Computed values

HfTiSiGe (Pmm2, #25), at 4 GPa
functional: DFT (PBEsol)
calculated VBM–CBM gap: 0.00 eV

Ba2BiTaO6 (P4/mmm, #123)
functional: RPBE
calculated VBM–CBM gap: 0.00 eV
expt.: Ba2BiTaO6 (R-3): band gap 3.2 eV (film, 40 nm, optical absorption)